DFT results

HSE06 predicts that CuGe2RbTe3 (P6_3/m, #176) has a calculated energy gap of 0.7 eV. r²SCAN+U predicts that Fe2Mg3Ni3O9 (P31m, #157) has a calculated energy gap of 2.3 eV. HSE06 predicts that BBaO4Y (P2_1/c, #14) has a calculated energy gap of 6.2 eV. r2SCAN gives Co2CrNb (I4/mmm, #139) a calculated energy gap of 0.0 eV. r²SCAN+rVV10 gives AsFTe (P-1, #2) a calculated energy gap of 0.3 eV. DD-RSH-CAM with spin-orbit coupling predicts that germanium dioxide (GeO2) (C2/m, #12) has a calculated energy gap of 7.3 eV. In experiments on GeO2 (rutile, P42/mnm), the optical gap is 5.35 eV (direct-allowed transition). r²SCAN+U gives Co2HfO6Zn (Pna2_1, #33) (spin-unpolarized) a calculated energy gap of 2.1 eV. r2SCAN gives Co9NaSi4 (I4/mcm, #140) a calculated energy gap of 0.0 eV. r²SCAN+rVV10 predicts that Ge3SiTe5 (P21/c) has a calculated energy gap of 0.0 eV. r²SCAN+rVV10 gives MgPdBi2 (P-3m1) a calculated energy gap of 0.0 eV. HSE06 predicts that BeCN2 (I-4m2, #119) has a calculated energy gap of 5.0 eV. r2SCAN gives Sb4Sr3Y2 (Pmc2_1, #26) a calculated energy gap of 0.0 eV. HSE06 gives Rb2Au3In (Pmma) a calculated energy gap of 0.0 eV. r2SCAN predicts that CuN3Zr2 (R3m, #160) has a calculated energy gap of 1.6 eV. HSE06 predicts that Co2MgO3 (Cmmm, #65) has a calculated energy gap of 3.9 eV. r2SCAN gives silver antimony sulfide (AgSbS2) (P4_122, #91) a calculated energy gap of 0.5 eV. Experiment gives AgSbS2 (miargyrite, monoclinic, Cc) a band gap of 1.72 eV (powder, diffuse reflectance spectroscopy). r2SCAN gives LaMgN3Ti (Fddd, #70) a calculated energy gap of 0.5 eV. HSE06 gives Mn(N2H4)(SO4) (Pccn) a calculated energy gap of 5.3 eV. HSE06 gives KMnO4 (Pnma) a calculated energy gap of 3.3 eV. evGW0 predicts that BLiO4Si (Pc, #7) has a calculated energy gap of 10.6 eV. r²SCAN+rVV10 gives In2Se5Zn2 (P2_1, #4) a calculated energy gap of 1.4 eV. HSE06 predicts that cadmium indium sulfide (CdIn2S4) (Fd-3m, #227) has a calculated energy gap of 2.2 eV. In experiments on it, the band gap is 2.3 eV (spinel). HSE06 predicts that RbSrBr3 (Pnma) has a calculated energy gap of 5.7 eV. PBEsol predicts that PdSiV (Pnma, #62) has a calculated energy gap of 0.0 eV.